Computed values

CeN (Fm-3m) by DFT (PBEsol) -> lattice constant a 4.991 Å [experiment: a = 5.02 Å (NaCl type)]
antifluorite Rb₂O (Fm-3m) by rVV10 -> lattice constant a 6.795 Å [experiment: a = 6.74 Å (fluorite, X-ray diffraction)]
Ca1 O5 Te2 (P2₁/c) by PBE+D3 -> lattice constant a 9.418 Å, lattice constant b 5.688 Å, lattice constant c 11.107 Å, cell angle β 115.28 degrees
A15 Zr₃Au by vdW-DF2 -> lattice constant a 5.650 Å [experiment: a = 5.482 Å (A15)]
AuCu3-type YbIn₃ by r²SCAN0 -> lattice constant a 4.628 Å [experiment: a = 4.611 Å (diffraction)]
inverse spinel CoGa₂O₄ (Imma) by vdW-DF2 -> lattice constant a 5.963 Å, lattice constant b 6.114 Å, lattice constant c 8.628 Å
Ge2 Hf3 (P4/mbm) by r²SCAN+rVV10 -> lattice constant a 7.096 Å, lattice constant c 3.687 Å [experiment: a = 7.06, c = 3.72 Å (U3Si2 type)]
ZnSO₄·7H₂O (P2₁2₁2₁) by r²SCAN+D4 -> lattice constant a 6.674 Å, lattice constant b 11.751 Å, lattice constant c 11.892 Å
alpha-BiB₃O₆ (C2) by DFT (PBEsol) -> lattice constant a 6.980 Å, lattice constant b 5.264 Å, lattice constant c 6.572 Å, cell angle β 105.23 degrees [experiment: a = 7.116, b = 4.993, c = 6.508 Å (monoclinic, crystal structure from earlier work, on the paper's own axes)]
I2 O6 Pd1 (Pbca) by r²SCANh -> lattice constant a 6.002 Å, lattice constant b 6.118 Å, lattice constant c 14.834 Å [experiment: a = 5.839, b = 6.037, c = 15.071 Å (293 K, diffraction, on the paper's own axes)]
D022 TaPd₃ (I4/mmm) by DFT (PBE) -> lattice constant a 3.927 Å, lattice constant c 8.061 Å [experiment: a = 3.88, c = 7.978 Å (D022)]
Ag1 Zr2 (I4/mmm) by r²SCAN+rVV10 -> lattice constant a 3.246 Å, lattice constant c 11.984 Å [experiment: a = 3.246, c = 12.004 Å (X-ray powder diffraction)]